Computed values

We ran LDA on a neutral H interstitial (H$_\text{i}$) in Ca$_3$N in P6$_3$/mcm, no. 193 (24-atom cell) and found that its density of states within about 0.4 eV of the Fermi energy is 0.522 states/eV per atom.
When ZrVSb in I4/mmm, no. 139 is calculated with PET-OMAD-S (machine-learned potential) (remark: without LO-TO splitting), the highest phonon wavenumber at q = 0 (without LO–TO splitting) is 276 cm⁻¹.
When MnFe$_2$Ni$_2$(0001) in R$\bar{3}$m, no. 166 (4.0 Å film) is calculated with PET-OMat-S (machine-learned potential), the surface energy is 2.17 J m-2.
We ran HSE06 on LaPdSi(11$\bar{2}$0) in P6$_3$/mmc, no. 194 (4.2 Å film) (remark: doubtful: it includes the strain energy of another functional's geometry) and found that its surface energy is 1.31 J m-2.
We ran PBEsol on a neutral Ga vacancy (V$_\text{Ga}$) in Ta$_3$GaC$_2$ in P6$_3$/mmc, no. 194 (48-atom cell) and found that its density of states within about 0.4 eV of the Fermi energy is 0.329 states/eV per atom.
We ran LDA on a neutral Al vacancy (V$_\text{Al}$) (site 1 of 2) in TaAl$_2$ in Pnma, no. 62 (24-atom cell, Ta-rich) (remark: doubtful: it includes the strain energy of another functional's geometry) and found that its E$_f$ is 2.02 eV.
When rutile (TiO$_2$) is calculated with PBEsol, the polycrystalline shear modulus in the Voigt-Reuss-Hill approximation is 111.7 GPa, the Hill Young's modulus E$_H$ is 287.9 GPa, the single-crystal elastic constant C11 is 277.3 GPa, the single-crystal elastic constant C12 is 196.4 GPa, the single-crystal elastic constant C13 is 161.4 GPa and the single-crystal elastic constant C33 is 497.0 GPa. As measured, TiO2 (P42/mnm) has a shear modulus of 112.4 GPa (rutile, 298 K, isotropic average), a Young's modulus of 282 GPa (rutile, polycrystal, 298 K), a C11 of 271.43 GPa (rutile, single crystal, 298 K), a C12 of 176.6 GPa (rutile), a C13 of 149 GPa (rutile, single crystal, 293 K) and a C33 of 480 GPa.
When the (101) surface of Ti2TaCo3 in P4/mmm (8.2 Å film) is calculated with r2SCAN+rVV10, the surface energy is 2.87 J m-2.
We ran MACE-MPA-0 (machine-learned potential) on cubic Mn$_2$FeGa(110) (6.0 Å film) and found that its surface energy is 1.89 J m-2.
We ran r2SCAN on Sb substituting for Ge in Heusler FeCo2Ge in Fm-3m (1 in 8) (remark: doubtful) and found that its spin polarisation of the electronic states near the Fermi level is -5.83 %.
We ran PBEsol on CsVSe$_2$(001) in C2/c, no. 15 (10.6 Å film) and found that its IP is 3.90 eV.
When VAgAl$_2$(110) in P4/mmm, no. 123 (7.8 Å film) is calculated with r2SCAN, the density of states within about 0.2 eV of the Fermi energy is 0.479 states/eV per atom.
When a neutral W-on-Ti antisite (W$_\text{Ti}$) in Ta$_3$WTi$_2$C$_6$ in P$\bar{1}$, no. 2 (24-atom cell) is calculated with r2SCAN, the density of states within about 0.4 eV of the Fermi energy is 0.298 states/eV per atom.
When Bi substituting for Au in TiAu2 in I4/mmm (1 in 18) is calculated with r2SCAN, the density of states within about 0.4 eV of the Fermi energy is 0.594 states/eV per atom, the spin polarisation of the electronic states near the Fermi level is 38.36 %, the total spin moment m$_s$ of the cell is 6.901 μ_B and the maximum atom-resolved spin moment is 0.880 μ_B.
We ran HSEsol on an isolated sheet of MnTe$_2$S$_6$ in C2/m, no. 12 (2 layers) and found that its magnetic moment per atom is 0.33 μ_B/atom.
We ran PBEsol on Al$_2$MoO$_6$(100) in P4$_2$/mnm, no. 136 (9.0 Å film) and found that its IP is 7.33 eV.
We ran r2SCAN on a neutral S vacancy (V$_\text{S}$) in ordered PtS$_{0.5}$Se$_{0.5}$ in P$\bar{4}$m2, no. 115 (32-atom cell) and found that its average outward relaxation of the first-neighbor shell around the defect is -0.091 angstrom and its largest displacement magnitude among host-lattice atoms is 0.096 angstrom.
When Mn replacing Cr (Mn$_\text{Cr}$) in Ti$_2$CrIr in P4/mmm, no. 123 (12.5% Mn) is calculated with r2SCAN (remark: doubtful), the total spin moment m$_s$ of the cell is 6.04 μ_B.
When Cd$_3$Zn$_4$Se$_7$ in R3, no. 146 is calculated with PBEsol, the theoretical largest energy gap near the Fermi level is 0.843 eV and the theoretical HOMO-LUMO energy gap ΔE$_{HL}$ is 0.843 eV.
When Cu$_2$Ge(001) in P4/nmm, no. 129 (11.9 Å film) is calculated with LDA, the work function Φ is 4.90 eV.
When a neutral In-on-Bi antisite (In$_\text{Bi}$) in InBiO$_4$ in P2/c, no. 13 (24-atom cell) is calculated with rMS-RPBEl, the total spin moment m$_s$ of the cell is 2 μ_B and the maximum atom-resolved spin moment is 0.638 μ_B.
When ordered Ta$_{0.75}$Nb$_{0.25}$Pt$_3$ in Fmm2, no. 42 is calculated with HSE06 (remark: doubtful: it includes the strain energy of another functional's geometry), the E$_f$ is -0.86 eV per atom.
When a neutral Pd-on-Ga antisite in ZrPd6Ga in P4/mmm (32-atom cell) is calculated with r2SCAN+D3(BJ)-ATM, the density of states within about 0.4 eV of the Fermi energy is 0.562 states/eV per atom.
When a neutral Pd-on-Zn antisite in Ca2Pd3Zn in R-3m (24-atom cell, from the pure elements) is calculated with PBEsol, the E$_f$ is 0.10 eV.